Calculated properties

* CaNi3B (P4mm), on the lattice of CaPt3B: r2SCAN (remark: doubtful: a control may not isolate what it is meant to, or may not be quite as described) lowest zone-centre optic mode frequency (negative when imaginary) 102.9 cm-1
* YNbO4 (P2/c): evGW0@r²SCAN calculated smallest direct gap 5.830 eV [measured: YNbO4 (C2/c): band gap = 4.4 eV (transmittance)]
* Ga2Al2Te5Se (Cm): r²SCAN+D3(BJ) lowest zone-centre optic mode frequency (negative when imaginary) 36.90 cm-1
* CsKBiF6 (P3m1): SevenNet-0 (machine-learned potential) (remark: without LO-TO splitting) ω_max(Γ) 440 cm-1